Calculated properties

HSE06+D3(BJ) run on monoclinic C18H10Cl2N2O4 (space group P21/c), P = 2 GPa (remark: doubtful: the cell isn't fully relaxed) finished: volume = 9.2 Å³ per atom [experiment: C18H10Cl2N2O4 (P21/c) at ambient pressure: volume 10.73 Å³/atom (305 K, diffraction)]
r²SCAN run on Sc2Co3Si (space group P63/mmc) finished: volume = 13.3 Å³ per atom [experiment: volume 13.96 Å³/atom (diffraction)]
GGA-PBEsol run on rhombohedral nickelous carbonate (space group R-3c), under uniaxial strain of -1% in the [1-100] direction (remark: not the ground state) finished: volume = 8.7 Å³ per atom [experiment: unstrained NiCO3 (R-3c): volume 8.98 Å³/atom (diffraction)]
r²SCAN run on orthorhombic ordered AuIn0.25Ga0.25Al0.5S2 (space group Amm2) finished: volume = 21.7 Å³ per atom
PET-MAD-S 1.6+D3(BJ) (machine-learned potential) run on C5H13Cl3N2Zn (space group P21), at 2 GPa finished: volume = 9.6 Å³ per atom [experiment: C5H13Cl3N2Zn (P21) at ambient pressure: volume 11.21 Å³/atom (293 K, diffraction)]
PET-OMat-S (machine-learned potential) run on monoclinic FePd4Co4 (space group C2/m) finished: volume = 13.2 Å³ per atom
TM run on YRuO3 (space group Pnma) finished: volume = 11.5 Å³ per atom
r²SCAN run on orthorhombic VNiSi (space group Pnma), under uniaxial strain of +1.2% in the [001] direction finished: volume = 12.0 Å³ per atom
GGA-PBEsol run on Y4AsSb3 (space group Cmmm) finished: volume = 27.4 Å³ per atom
rev-vdW-DF2 run on monoclinic SbAs3Se6 (space group P21/m), under uniaxial strain of -1.6% in the [100] direction finished: volume = 25.2 Å³ per atom
SCAN+rVV10 run on rhombohedral RuPdSi4 (space group R-3m) finished: volume = 15.1 Å³ per atom
HSE run on orthorhombic AgTlMnTe2 (space group F222), P = 0.5 GPa finished: volume = 29.2 Å³ per atom
r²SCAN run on tetragonal ZrGa3 (space group I4/mmm) finished: volume = 17.2 Å³ per atom [experiment: volume 17.21 Å³/atom (diffraction)]
r²SCAN run on rhombohedral zinc hexafluorostannate (space group R-3) finished: volume = 13.1 Å³ per atom [experiment: volume 13.55 Å³/atom (diffraction)]
GGA-PBEsol run on tetragonal MnCo2Ga3 (space group P4/mmm) finished: volume = 11.9 Å³ per atom
r²SCAN run on rhombohedral ordered Ba0.5Sr0.5Ni3 (space group R-3m), P = 6 GPa finished: volume = 17.3 Å³ per atom
HSE06+D3 run on monoclinic C12H6N2O2S (space group P21/c) finished: volume = 11.1 Å³ per atom [experiment: volume 10.99 Å³/atom (120 K, diffraction)]
HISS run on L10 VRh finished: volume = 13.1 Å³ per atom [experiment: volume 13.58 Å³/atom (diffraction)]
CHGNet 0.3.0 (machine-learned potential) run on monoclinic iron monosilicide (space group P21/c), under uniaxial strain of +0.8% in the [100] direction finished: volume = 11.0 Å³ per atom
r²SCAN run on tetragonal Sc3IrZn2 (space group I4/mmm), I4/mmm chemical order, 56% hetero-pairs finished: volume = 17.7 Å³ per atom
r²SCAN run on monoclinic RePd6Au2 (space group C2/m) finished: volume = 15.4 Å³ per atom
Stillinger-Weber (force field) run on monoclinic ordered ZnS0.5Se0.5 (space group Cm) finished: volume = 21.4 Å³ per atom
HSE run on hexagonal NaLaNiCuAs2 (space group P-6m2), -0.8% (0001) biaxial strain finished: volume = 20.2 Å³ per atom
MACE-MPA-0 (machine-learned potential) run on PbZrS3 (space group Pm-3m) finished: volume = 25.0 Å³ per atom [experiment: PbZrS3 (Pnma): volume 23.63 Å³/atom (diffraction)]